Calculations on GaAl3P2Sb2 (R3m) with SevenNet-0 (machine-learned potential) yield a frequency of the lowest Γ-point optical mode (negative values denote imaginary frequencies) of 29.05 cm⁻¹.

Calculations on Ba3OS2 (P-3m1, trigonal) (uniaxial ε_[1-100] = +2.4%, ε⊥ = 0) with hybrid DFT (HSE06) yield a nearest-neighbor distance averaged over all atoms of 3.018 Å, a shortest center-to-vertex distance in the S coordination polyhedron of 3.156 Å and a first-shell S bond distance (max.) of 3.171 Å.

With Tersoff (force field), we obtain for zinc monoxide (R3m, rhombohedral) (+4.5% strain applied along the [0001] axis) an E_strained − E_unstrained of 11.36 meV per atom and an axial stress under uniaxial loading (tensile positive) of 6.996 GPa.

Calculations on BiLi2Rb4Sb (Amm2, orthorhombic) (+1.5% strain applied along the [001] axis) with PET-OMat-S (machine-learned potential) yield a V/N of 41.8 A^3/atom.

With B3PW91, we obtain for Hg3MgS2Se2 (Fmm2, orthorhombic) a computed Eg^dir of 1.275 eV.

With M06, we obtain for Mg2ZnO3 (P-6m2) (+1% biaxial strain in the (0001) plane) a computed electronic band gap of 4.33 eV.

With DFT (r2SCAN), we obtain for In8P7As (F-43m) a heat of formation of -0.38 eV atom⁻¹.

With hybrid DFT (HSE06), we obtain for barium metagermanate (R-3, rhombohedral) (biaxially strained by +1% in the (11-20) plane, cell otherwise fixed) a computed electronic band gap of 4.93 eV.

With GAM, we obtain for NaGeCl3 (R3c, rhombohedral) ((0001) plane strained biaxially by +1.5%) (remark: without LO-TO splitting) a maximum zone-center phonon frequency (no LO-TO splitting) of 280 cm⁻¹.

With PET-OMAD-S+D3(BJ) (machine-learned potential), we obtain for MgCdTe2 (P-4m2) a V/N of 32.5 A^3/atom.

With DFT (r2SCAN), we obtain for Rh4RuFeTi6 (I4/mmm, tetragonal) a heat of formation of -0.70 eV atom⁻¹.

With optB88-vdW, we obtain for yavapaiite-type HfBaP2O8 (+0.75% strain applied along the [001] axis) a computed Eg^dir of 5.146 eV.

With hybrid DFT (HSE06), we obtain for Zn2Cd4SeS3Te2 (C2, monoclinic) ((001) plane strained biaxially by -1.5%) a computed electronic band gap of 1.53 eV.

With hybrid DFT (HSE06), we obtain for MoTe2 (P-6m2) (remark: doubtful: it includes the strain energy of another functional's geometry) a heat of formation of -0.33 eV atom⁻¹. As measured, MoTe2 (P21/m) has a formation enthalpy of -84 kJ/mol (powder, 298.15 K, quoted from O'Hare and Hope).

Calculations on CsKTl2Pb2 (P4mm) with hybrid DFT (HSE06) yield a frequency of the lowest Γ-point optical mode (negative values denote imaginary frequencies) of 29.67 cm⁻¹.

Calculations on In2AlGaS4 (I-42m) with PET-MAD-S 1.6 (machine-learned potential) yield a bulk elastic modulus of 38 GPa.

Calculations on ZnMgBa4 (P4/mmm, tetragonal) with SevenNet-0 (machine-learned potential) yield a heat of formation of -0.15 eV atom⁻¹.

With hybrid DFT (HSE06), we obtain for RhIr2Fe (I-4m2, tetragonal) (at a pressure of 6 GPa) a computed electronic band gap of 0.00 eV.

With rev-vdW-DF2, we obtain for 4H-stannic sulfide (uniaxial ε_[11-20] = -3.6%, ε⊥ = 0) an E_strained − E_unstrained of 12.78 meV per atom and an axial stress under uniaxial loading (tensile positive) of -4.973 GPa.

Calculations on AlLuIn2Se2S4 (P1, triclinic) with DFT-PBEsol yield a static dielectric constant κ of 20.4.

Calculations on Zr2In2N (R-3m) with DFT (r2SCAN) yield a frequency of the lowest Γ-point optical mode (negative values denote imaginary frequencies) of 55.93 cm⁻¹.

With PET-OMAD-S (machine-learned potential), we obtain for AuHgPd4Zr2 (Cmmm, orthorhombic) a V/N of 16.7 A^3/atom.

With PBEsol+DMFT, we obtain for ScTi3N4 (Pm-3m) (on the lattice of ScHf3N4) a computed electronic band gap of 0.00 eV.

With hybrid DFT (HSE06), we obtain for GaAl2InAsSb3 (Pm, monoclinic) a computed Eg^dir of 0.770 eV.

Calculations on GaMg2AgS4 (I-42m, tetragonal) with r2SCAN+D4 yield a V/N of 21.8 A^3/atom.

With BLYP, we obtain for SnSr4Te5 (R-3m, rhombohedral) an electron effective mass m* of 0.29 m0.

Calculations on lanthanum yttriate (P21/m, monoclinic) with r2SCAN+D3(BJ) yield a heat of formation of -3.71 eV atom⁻¹.

With DFT-PBEsol, we obtain for Ag2AcLaSe4 (P2/m) a ⟨ε∞⟩ of 9.761 and a mean long-wavelength refractive index of 3.124.

Calculations on Al2InScN4 (P-4m2, tetragonal) with DFT-PBEsol yield an electron effective mass m* of 0.27 m0.

With DFT-PBEsol, we obtain for Zn3AuCa (I4mm, tetragonal) (remark: without LO-TO splitting) a maximum zone-center phonon frequency (no LO-TO splitting) of 203 cm⁻¹.

Calculations on CoSnSb (F-43m) with hybrid DFT (HSE06) yield a density of electronic states g(E) within roughly 0.2 eV on either side of the Fermi level of 0.334 states/eV per atom and an average vF of 5.954 10⁵ m/s.

Calculations on Zn4AgInLa6 (I4/mmm, tetragonal) (-2.4% strain applied along the [001] axis) with DFT (r2SCAN) yield a density of electronic states g(E) within roughly 0.4 eV on either side of the Fermi level of 0.912 states/eV per atom, an E_strained − E_unstrained of 1.438 meV per atom and an axial stress under uniaxial loading (tensile positive) of -0.775 GPa.